Simulation summary

## cubic yttrium niobate (YNbO4) (space group F-43m)
HSE06 results
mean atomic volume: 31.7 Å^3/atom
experiment: YNbO4 (C2/c): volume 12.36 Å³/atom (diffraction)

## chalcopyrite ZnGeP2 (space group I-42d), -1.5% biaxial strain in the (001) plane
DD-RSH-CAM results
theoretical electronic band gap: 1.81 eV
experiment: unstrained ZnGeP2 (I-42d): band gap 2.2 eV

## tetragonal vanadium palladium silicide V4PdSi5 (space group P4/mmm)
PET-MAD-S 1.6 (machine-learned potential) results
remark: doubtful: the cell is unstable against strain in DFT
elastic tensor component C44: 36.42 GPa
ν (Hill average): 0.400

## rhombohedral niobium aluminum carbide Nb2AlC (space group R3m)
r²SCAN results
N(E) within ~0.2 eV of E_F: 0.365 states/eV per atom
mean Fermi speed: 5.220 10⁵ m/s

## alpha-silver gallium oxide (space group R-3m), +2% [11-20] uniaxial strain, lateral dimensions fixed
HSE06 results
theoretical electronic band gap: 1.95 eV
experiment: unstrained AgGaO2 (R-3m): optical gap 2.38 eV (optical onset)

## trigonal Ga2AlBN4 (space group P3m1)
HSE06 results
mean atomic volume: 9.8 Å^3/atom

## hexagonal yttrium palladium phosphide YPdP (space group P6_3/mmc)
r²SCAN results
enthalpy of formation: -1.40 eV per atom

## cubic dicalcium germanide (Ca2Ge) (space group Fm-3m), ε_biax = +1.5% in the (001) plane
HSE06 results
theoretical electronic band gap: 1.00 eV

## Ge2S3 (space group R-3)
LDA results
remark: doubtful: it relaxed to a cell whose proportions differ from the given one's by over 8%
mean atomic volume: 19.0 Å^3/atom

## hexagonal Ag-Ga compound AgGa (space group P-6m2)
HSE03 results
N(E) within ~0.2 eV of E_F: 0.220 states/eV per atom
mean Fermi speed: 12.95 10⁵ m/s

## LaCdAsO (space group P4/nmm), on the lattice of LaZnAsO
PBEsol results
theoretical lowest direct bandgap: 1.077 eV

## 1T-hafnium disulfide (space group P-3m1), ε_biax = -0.75% in the (0001) plane
rev-vdW-DF2 results
lowest zone-centre optic mode frequency (negative when imaginary): 149.6 cm-1
lattice thermal conductivity at 300 K, averaged over x, y and z: 13.09 W/m·K
lattice thermal conductivity perpendicular to the c axis at 300 K: 18.27 W/m·K
c-axis component of the lattice thermal conductivity tensor at 300 K: 2.727 W/m·K
mean phonon thermal conductivity κ_ph at 300 K, excluding phonon-isotope scattering: 13.19 W/m·K